Experimentally, Mg3P2 (Ia-3) has a band gap of 1.6 eV (approximate value). According to HSE06@PBE, Mg₃P₂ [P3̄m1, trigonal] has a calculated band gap of 1.9 eV.
In experiments on unstrained BN (zincblende, F-43m), the band gap is 6.4 eV (300 K, indirect). According to DFT (PBEsol), BN [F4̄3m, cubic] ((111) biaxial strain, ε∥ = +2%, ε⊥ = 0) has a calculated band gap of 4.2 eV.
According to PBEsol+D3, Al₂AsInP₂ [I4̄m2, tetragonal] ((001) biaxial strain, ε = +3%) has a calculated band gap of 1.3 eV.
Measurements on unstrained BP (adamantine, F-43m) find a band gap of 2.0 eV (300 K). At the GW (G0W0 from PBE) level, zinc-blende BP [F4̄3m, cubic] (+2.25% [110]/[001] shear strain) shows a calculated band gap of 1.8 eV.
According to DFT (PBE), layered perovskite F₄K₂Mg has a calculated band gap of 6.4 eV.
Experiment gives AgBr6Cs2In (Fm-3m) an optical gap of 2.36 eV (powder, diffuse reflectance). At the HSE06 hybrid DFT level, double perovskite AgBr₆Cs₂In [Fm3̄m, cubic] shows a calculated band gap of 1.4 eV.
Measurements on unstrained NiSbSc (F-43m) find a band gap of 0.38 eV (Arrhenius fit of resistivity). At the GW (G0W0 from PBE) level, half-Heusler NiSbSc (uniaxial strain ε = +2.4% along [001]) shows a calculated band gap of 0.6 eV.
At the vdW-DF-cx level, cristobalite-type AsBO₄ (at 2.5 GPa) shows a calculated band gap of 4.4 eV.
According to r2SCAN meta-GGA, HgO₂Sr [R3̄m, rhombohedral] ((0001) biaxial strain, ε∥ = +1.5%, ε⊥ = 0) has a calculated band gap of 2.6 eV.
At the HSE06@PBE level, AlBP₂ [R3m, rhombohedral] (uniaxial strain ε = +0.8% along [0001]) shows a calculated band gap of 1.1 eV.
At the HSE06@PBE level, CaHgTe₃Zn [P3m1, trigonal] shows a calculated band gap of 1.2 eV.
Experiment gives unstrained AlCu (C2/m) a band gap of 0 eV (metallic, no gap). At the DFT-LDA level, AlCu [P6₃/mmc, hexagonal] (using the AgAl cell parameters) shows a calculated band gap of 0.0 eV.